DFT results

formula & symmetry & system & theory & remark & result & expt. \\
\hline
H$_{2}$SO$_{4}$ & P2$_{1}$2$_{1}$2$_{1}$ & - & DFT (LDA) & - & calculated band gap 6.35 eV & - \\
ordered Ge$_{0.5}$Si$_{0.5}$O$_{2}$ & I$\bar{4}$ & - & GLLB-SC & doubtful & hole mass (harmonic mean over directions) 6.024 m_e & - \\
Cu$_{2}$SeBr$_{2}$ & Pmmm & P = 1 GPa & r²SCAN+D3(BJ) & - & longest distance from Se to its first shell of neighbours 2.358 Å; change in volume -6.137 % & - \\
MgGaInO$_{4}$ & Imma & - & MACE-MPA-0+D3(BJ) (machine-learned potential) & - & bulk modulus 153 GPa & - \\
TaSn$_{2}$Se$_{6}$ & P$\bar{3}$m1 & - & optB88-vdW & - & density of states within about 0.2 eV of the Fermi level 0.305 states/eV per atom & - \\
HfTiN2 & P4/mmm & - & LAK & - & formation energy -1.80 eV per atom & - \\
BN & Fmm2 & under uniaxial strain of -2% in the [001] direction & GFN1-xTB (tight binding) & - & volume 9.2 Å³ per atom & unstrained BN (F-43m): volume 5.91 Å³/atom (diffraction) \\
Ge5SiN8 & F-43m & -1% biaxial strain in the (001) plane & DFT-PBE & - & energy relative to the unstrained cell 2.721 meV/atom; mean in-plane stress, positive in tension -4.264 GPa & - \\
ordered Zr$_{0.125}$Ti$_{0.875}$Si & Pmmm & - & PET-OMAD-S (machine-learned potential) & - & shear modulus (Hill average) 47.51 GPa; Young's modulus (Hill average) 127.0 GPa; Poisson's ratio (Hill average) 0.337; longitudinal speed of sound in a polycrystal 6.450 km/s; transverse speed of sound in a polycrystal 3.197 km/s; elastic Debye temperature 437.7 K & - \\
ordered W$_{0.5}$Mo$_{0.5}$TaS$_{4}$ & P3m1 & - & rev-vdW-DF2 & - & density of states within about 0.4 eV of the Fermi level 0.316 states/eV per atom & - \\
PdNi$_{3}$Sn$_{2}$Si$_{2}$ & Pm & - & WC & - & density of states within about 0.2 eV of the Fermi level 0.456 states/eV per atom & - \\
ZnAl2O4 spinel & Fd-3m & -1.6% uniaxial strain along [001] & rigid-ion Morse (force field) & - & energy relative to the unstrained cell 1.008 meV/atom; uniaxial stress, positive in tension -2.128 GPa & - \\
ordered ZnGe$_{0.5}$Si$_{0.5}$N$_{2}$ & Pc & under uniaxial strain of -0.5% in the [001] direction & DFT (LDA) & - & hole mass (harmonic mean over directions) 1.094 m_e & - \\
ordered Ta$_{0.5}$Nb$_{0.5}$Co$_{3}$ & P4/mmm & under uniaxial strain of +3% in the [001] direction & DFT-PBEsol & - & density of states within about 0.2 eV of the Fermi level 1.054 states/eV per atom; energy relative to the unstrained cell 9.060 meV/atom; uniaxial stress, positive in tension 8.335 GPa & - \\
KBiHf$_{2}$Se$_{6}$ & P4/mmm & - & DFT-PBEsol & doubtful & density of states within about 0.2 eV of the Fermi level 0.152 states/eV per atom & - \\
Nb$_{4}$AlC$_{3}$ MAX phase & - & +1.5% uniaxial deformation along [1$\bar{1}$00], cell otherwise fixed & DFT-PBEsol & - & mean distance to the nearest neighbour 2.274 Å; shortest distance from C to its first shell of neighbours 2.153 Å; longest distance from C to its first shell of neighbours 2.256 Å & - \\
cubic InN & - & under uniaxial strain of +1% in the [111] direction & PET-OMat-S (machine-learned potential) & without LO-TO splitting & highest zone-center phonon frequency 431 cm⁻¹ & InN (F-43m): highest zone-centre phonon 457 cm⁻¹ (film, Raman scattering) \\
MoRe & Cmm2 & - & DFT-r2SCAN & doubtful: it includes the strain energy of another functional's geometry & formation energy 0.10 eV per atom & - \\
GeSe$_{2}$ & I$\bar{4}$2d & - & DFT-PBEsol & doubtful & mean electron effective mass 0.53 electron masses & - \\
InS & C2/m & - & PET-OMat-S+D3(BJ) (machine-learned potential) & - & lowest optical phonon at the zone centre (negative if imaginary) 44.73 cm⁻¹ & - \\
HfO2 & C2/m & - & SevenNet-0+D3(BJ) (machine-learned potential) & - & formation energy -3.57 eV per atom & HfO2 (phase not stated): formation enthalpy -3.956 eV/atom (298 K) \\
ZrSi$_{2}$O$_{6}$ & C222 & +1.2% isotropic strain within the (001) plane & DFT (LDA) & - & mean electron effective mass 0.59 electron masses & - \\
InAlPAs & Pmm2 & - & GW (G₀W₀@PBE) & - & calculated smallest direct gap 1.471 eV & - \\
KAl$_{4}$O$_{6}$I & P6/mmm & - & DFT-r2SCAN & - & volume 20.5 Å³ per atom & - \\